Q: What does PW91 give for the (11$\bar{2}$0) ordered Ba$_{0.5}$Ca$_{0.5}$F$_{2}$ surface (R$\bar{3}$m, no. 166) (8.4 Å thick)?
A: The ionization potential is 6.06 eV.

Task: estimate the LDA result for BiSr$_{2}$Ba$_{2}$Sb (Imm2, no. 44).
Answer: calculated band-gap energy 0.00 eV

Q: What does LDA give for $\mathrm{Sn_{Sb}}$ in Ga$_{3}$As$_{2}$Sb (P3m1, no. 156) (site fraction 1/4) (remark: doubtful: it includes the strain energy of another functional's geometry)?
A: The ΔE$_{sub}$ is 0.54 eV.

Q: What does r2SCAN+rVV10 give for F substituting for O (site 1 of 3) in Cd2V2O7 (C2/m) (1 in 21)?
A: The net magnetic moment of the simulation cell (spin only) is 1 μ_B and the highest spin magnetic moment among all atomic sites is 0.340 μ_B.

Task: estimate the revPBE result for $\mathrm{C_{i}}^{0}$ in VTiC$_{2}$ (R$\bar{3}$m, no. 166) (28-site supercell, all Δμ = 0 relative to the elemental phases) (remark: doubtful: it includes the strain energy of another functional's geometry).
Answer: E$_{form}$ 3.28 eV

Experimentally, LiNbO3 (R3c) has a volume of 10.62 Å³/atom (293 K, diffraction).
Q: What does GGA-PBEsol give for ferroelectric LN?
A: The volume is 10.5 Å3/atom.

As measured, Ni3Sb (Pmmn) has a = 4.301, b = 5.35, c = 4.526 Å (diffraction, on the paper's own axes).
Q: What does GGA-PBE give for δ-Ni$_{3}$Sb?
A: The cell length a is 4.284 angstrom, the b is 5.332 angstrom, the cell parameter along the c axis is 4.545 angstrom, the theoretical density is 9.528 g/cm^3, the mean distance to the closest neighbouring atom is 2.591 angstrom and the minimum nearest-neighbour distance is 2.585 angstrom.

Task: estimate the GGA-PBEsol result for AuLi$_{2}$P (P$\bar{3}$m1, no. 164) (+1.2% biaxial strain in the (0001) plane, indexed on the ordered cell).
Answer: cell length a 4.282 angstrom and cell parameter along the c axis 7.697 angstrom

Q: What does GGA-PBE give for ordered In$_{0.5}$Ga$_{0.5}$P$_{0.75}$As$_{0.25}$ (Cmm2, no. 35)?
A: The cell length a is 8.150 angstrom, the b is 8.178 angstrom, the cell parameter along the c axis is 5.823 angstrom, the theoretical density is 4.595 g/cm^3, the mean distance to the closest neighbouring atom is 2.466 angstrom and the average distance between Ga and its 4 nearest neighbours is 2.440 angstrom.

Task: estimate the GGA-PBE result for the (0001) 2H-gold surface (12.2 Å thick).
Answer: density of states N(E) averaged over approximately E$_{F}$ ± 0.2 eV 0.321 states/eV per atom

Task: estimate the GGA-PBEsol result for the (001) AuSr$_{2}$C surface (Cmcm, no. 63) (5.0 Å thick).
Answer: mean distance to the closest neighbouring atom 2.689 angstrom, film thickness measured between the outermost atomic centers 2.957 angstrom and minimum nearest-neighbour distance 2.594 angstrom

In experiments on TiO2 (anatase, I41/amd), the electron affinity is 3.9 eV.
Q: What does PBE+U give for the (110) surface of anatase TiO2 (I41/amd) (8.0 Å film)?
A: The E$_{vac}$ − E$_{CBM}$ is 3.72 eV.

Q: What does WC give for HfZrC2 (R-3m)?
A: The density of states N(E) averaged over approximately E$_{F}$ ± 0.4 eV is 0.155 states/eV per atom.

Q: What does GGA-PBEsol give for Sb substituting for P (site 2 of 2) in Ti2P (P31m) (1 in 9) (remark: doubtful: the average over energy may be far from the value at the Fermi level itself, and can even change the other way)?
A: The density of states N(E) averaged over approximately E$_{F}$ ± 0.4 eV is 0.763 states/eV per atom.

Q: What does LDA give for a neutral Zr vacancy in Ba2ZrTiO6 (Fm-3m) (40-atom cell, from the pure elements)?
A: The E$_{form}$ is 16.16 eV.

Q: What does HSE06 give for $\mathrm{V_{Ga}}^{0}$ (site 2 of 3) in Al$_{2}$Ga$_{5}$Sb$_{7}$ (Imm2, no. 44) (supercell of 28 atoms)?
A: The calculated maximum bandgap in the neighbourhood of the Fermi energy is 0.550 eV and the calculated energy gap between occupied and unoccupied states is 0.000 eV.